MACE-MPA-0 (machine-learned potential) predicts that ordered Na₀.₅Li₀.₅TaO₃ (R3, #146) has a C44 of 65.40 GPa, a Hill-averaged Poisson ratio of 0.222, a longitudinal acoustic velocity (polycrystalline average) of 5.348 km s⁻¹, a polycrystalline transverse sound velocity of 3.198 km s⁻¹ and an elastic-constant Debye temperature TD of 463.8 K.
DFT-r2SCAN predicts that simple cubic Bi (Pm-3m) has a volume per atom of 34.5 Å^3/atom. When Bi (R-3m) is measured, the volume is 35.38 Å³/atom (diffraction).
DFT-r2SCAN gives rutile TiO₂ (P4₂/mnm, #136) ((001)-plane biaxial strain: +1%) a theoretical smallest valence-to-conduction band gap at the same k-point of 2.232 eV. In the lab, unstrained TiO2 (rutile, P42/mnm) shows a smallest direct gap of 3.2 eV.
DFT-PBE gives FeRuCo₂Ni₂ (Pm, #6) a N(E) within ~0.2 eV of EF of 1.338 states/eV per atom, a spin polarization ratio near the Fermi energy of -27.45 % and a highest spin moment of any atom of 2.378 μB.